Computed values

With MACE-MPA-0 (machine-learned potential), we obtain for CuCdSn2O4 (Amm2) (remark: doubtful: it relaxed to a cell whose proportions differ from the given one's by over 8%) a lowest optical phonon at the zone centre (negative if imaginary) of -38.45 cm⁻¹. Calculations on 1T-SnS₂ (-1.2% biaxial strain in the (0001) plane) with PBE+D3(BJ) yield a static permittivity of 14.8. Experiment gives unstrained SnS2 (P-3m1) a static permittivity of 6.2 (along c). Calculations on B27-TiB with PET-OMAD-S (machine-learned potential) yield a volume of 10.4 Å³ per atom. In experiments on it, the volume is 10.67 Å³/atom (diffraction). With DFT-r2SCAN, we obtain for tetragonal Ge1 Pt2 Si1 Ti2 (P4̄m2, tetragonal) (remark: doubtful) a mean electron mass of 0.58 electron masses. With vdW-DF-cx, we obtain for trigonal C1 Nb1 V1 (P3m1, trigonal) (+1.5% biaxial strain in the (11-20) plane) a volume of 12.6 Å³ per atom. Calculations on rhombohedral Ba1 Pb3 (R3̄m, rhombohedral) (-1% uniaxial strain along [0001]) with PBE+D3(BJ) yield a volume of 34.0 Å³ per atom. Calculations on Co3Au3Al2 (Fmmm) with EAM (force field) yield a shear modulus (Hill average) of 46.68 GPa and a Young's modulus (Hill average) of 125.8 GPa. With PET-OMAD-S (machine-learned potential), we obtain for a 2D form of Mo1 O6 W1 (-2% biaxial strain in its plane) (remark: doubtful) an energy relative to the unstrained cell of 10.94 meV/atom and a mean in-plane stress, positive in tension of -5.393 N/m. Calculations on RbAlO2 (Fd-3m) with DFT-PBE yield a mean electron mass of 0.39 electron masses. Calculations on In4AlP5 (R3m) with vdW-DF-cx yield a calculated band gap of 1.07 eV. Measurements on Al0.2In0.8P (P63mc) find a band gap of 1.8 eV (nanostructure, 300 K, broad cathodoluminescence peak assigned to the shell). With DFT (LDA), we obtain for NiAs-type PtBi (P63/mmc) a density of states within about 0.2 eV of the Fermi level of 0.465 states/eV per atom and a mean Fermi velocity of 8.865 10⁵ m/s. Calculations on KNbO3 (Pm-3m) with GW (G0W0@PBE) yield a calculated band gap of 2.26 eV. With DFT-PBEsol, we obtain for trigonal In1 O3 Y1 (P3m1, trigonal) (remark: without LO-TO splitting) a top optical phonon of 501 cm⁻¹. Measurements on In1 O3 Y1 (P63cm) find a highest zone-centre phonon of 611 cm⁻¹ (powder, 295 K, Raman). With LAK, we obtain for MgCNi3 (Pm-3m) a density of states within about 0.2 eV of the Fermi level of 0.875 states/eV per atom. Calculations on Ba3Sn2TiO9 (P4/mmm) (+1.6% biaxial strain in the (100) plane) with DFT-HSE06 yield a calculated band gap of 2.73 eV. Calculations on monoclinic Ir1 Mo4 Nb2 Pt1 (Pm, monoclinic) (+1.6% uniaxial strain along [010]) with DFT (LDA) yield a volume of 15.5 Å³ per atom. Calculations on open-framework Si (Si24) (-2.25% biaxial strain in the (001) plane) with DFT (LDA) yield an energy relative to the unstrained cell of 13.82 meV/atom and a mean in-plane stress, positive in tension of -4.787 GPa. Calculations on Cs2HgSe (Fm-3m) with vdW-DF-C09 yield a hole mass (harmonic mean over directions) of 0.917 m_e, a shear modulus (Hill average) of 10.77 GPa, a Young's modulus (Hill average) of 28.21 GPa, an elastic constant C11 of 29.82 GPa and an elastic constant C12 of 22.16 GPa. Calculations on beta-Si₃N₄ (started as P63/m) with GFN1-xTB (tight binding) yield a volume of 11.3 Å³ per atom. In experiments on Si3N4 (P63/m), the volume is 10.39 Å³/atom (150 K, diffraction). With WC, we obtain for trigonal In1 O3 Sc1 (P3m1, trigonal) a lowest optical phonon at the zone centre (negative if imaginary) of 135.1 cm⁻¹. With PBE+rVV10L, we obtain for rhombohedral N4 Nb2 Ta1 Zr1 (R3̄m, rhombohedral) a density of states within about 0.2 eV of the Fermi level of 0.393 states/eV per atom. Calculations on orthorhombic Ni2 O5 Pr2 (Pbam, orthorhombic) with DFT-r2SCAN (remark: 4f levels left out) yield a calculated gap between filled and empty bands at the mesh's k-points, which can be wider than the band gap (0 if under 0.1 eV) of 1.00 eV. Calculations on MgZnO2 (Pmn21) (+2% uniaxial strain along [010]) with rigid-ion Morse (force field) yield a volume of 12.4 Å³ per atom. With DFT-r2SCAN, we obtain for tetragonal N11 Si6 Y3 (P4bm, tetragonal) (at 12 GPa) a change in volume of -7.100 %. With DFT-PBEsol, we obtain for rhombohedral Bi2 Pd3 Se2 (R3̄m, rhombohedral) an energy of formation of -0.31 eV per atom. With PET-OMat-S (machine-learned potential), we obtain for tetragonal Ba1 Li2 Se2 (I4/mmm, tetragonal) a lowest optical phonon at the zone centre (negative if imaginary) of 61.28 cm⁻¹. Calculations on rhombohedral O6 Sr1 Ti2 Zr1 (R32, rhombohedral) with DFT-PBE yield a density of 5.154 g/cm³, a mean distance to the nearest neighbour of 2.037 Å, a lattice constant a of 5.572 Å, a lattice constant c of 13.32 Å and a mean distance from the Zr site to its 3 nearest neighbours of 2.057 Å. With DFT-PBEsol, we obtain for cubic Mo (Im3̄m, cubic) (at 5 GPa) a volume of 15.1 Å³ per atom. Experiment gives Mo (Im-3m) at ambient pressure a volume of 15.57 Å³/atom (diffraction). Calculations on B20 NiSi (P213) (+2.4% biaxial strain in the (001) plane, other dimensions held) with DFT-PBEsol yield a mean distance to the nearest neighbour of 2.375 Å, a shortest distance from Ni to its first shell of neighbours of 2.375 Å and a longest distance from Ni to its first shell of neighbours of 2.478 Å. Calculations on RbAlPBr (Cc) (+1.5% biaxial strain in the (100) plane, other dimensions held) with DFT-PBEsol yield a mean electron mass of 0.29 electron masses. With DFT-PBE, we obtain for a 2D form of S1 Se3 W2 (+0.5% biaxial strain in its plane) a mean electron mass of 0.34 electron masses. With DFT-r2SCAN, we obtain for hexagonal HfB₂ (remark: doubtful) a bulk modulus of 262 GPa. In the lab, it shows a bulk modulus of 222 GPa.